Calculated properties

formula, space group, case, method, remark, result, measured
ordered Ge₂.₅Sn₀.₅N₄, No. 6, -, PET-MAD-S 1.6 (machine-learned potential), without LO-TO splitting, top zone-centre optical mode 935 1/cm, -
In2PAs, P3m1, -, GFN1-xTB (tight binding), -, compression modulus 60 GPa, -
Al₂In₄P₅Sb, No. 6, -, DFT (PBEsol), -, shortest Sb–X distance (X in the first shell) 2.616 angstrom; longest Sb–neighbour distance in the first coordination sphere 2.770 angstrom, -
SnMgLu₂O₆, No. 123, -, DFT (PBEsol), -, computed VBM–CBM gap 2.15 eV, -
orthorhombic CrLuO₃, -, 6 GPa, DFT (PBEsol), not the ground state, lattice constant a 5.462 angstrom; b-axis length 7.351 angstrom; c-axis length 5.068 angstrom; ρ_calc 8.975 g/cc; avg. NN distance rNN 1.993 angstrom; longest Lu–neighbour distance in the first coordination sphere 2.586 angstrom, "CrLuO3 (orthorhombic perovskite (GdFeO3 type), Pnma): a = 5.502, b = 7.481, c = 5.179 Å (295 K, Pnma setting, neutron powder diffraction, on the paper's own axes)"
diamond (C), -, "(001) biaxial strain, ε∥ = +3.6%, ε⊥ = 0", PBEsol0, -, computed VBM–CBM gap 4.90 eV, "unstrained C (diamond, Fd-3m): band gap 5.4 eV (298 K)"
HfSSe, -, 2D sheet, DFT-LDA, -, ionization energy 5.88 eV, -
C₅Si, No. 156, +1.5% equibiaxial strain in (0001), DFT (PBEsol), -, static relative permittivity 7.9, -
ordered WS₀.₅Se₁.₅, -, 2D sheet, BLYP, -, computed VBM–CBM gap 0.00 eV, -
AlBN₂, No. 156, -2.4% equibiaxial strain in (0001), HSE06@PBE, -, computed lowest direct bandgap 6.624 eV, -
Sn3GeO8, Pmm2, -, DFT (PBE), -, lattice constant a 6.717 angstrom; b-axis length 6.733 angstrom; c-axis length 6.325 angstrom; ρ_calc 6.465 g/cc; avg. NN distance rNN 2.004 angstrom, -
ordered NbS₁.₅Se₀.₅, -, 2D sheet, r2SCAN meta-GGA, -, density of electronic states g(E) within roughly 0.2 eV on either side of the Fermi level 0.714 states/eV per atom, -
CuAl, No. 187, keeping the TiCu lattice, DFT (PBE), -, density of electronic states g(E) within roughly 0.2 eV on either side of the Fermi level 0.296 states/eV per atom; average vF 9.344 10⁵ m/s, -
TiO₂, No. 62, -, revTPSS, doubtful: it includes the strain energy of another functional's geometry, formation enthalpy -2.92 eV per atom, TiO2 (phase not stated): formation enthalpy -224.6 kcal/mol
PbCdAsCl, No. 156, 1.5 GPa, rev-vdW-DF2, -, ΔV/V0 -5.104 %, -
SnBaO₂F₂, No. 160, -, SevenNet-0 (machine-learned potential), -, minimum optical phonon frequency ω_min at the Γ point (imaginary modes negative) 64.04 1/cm, -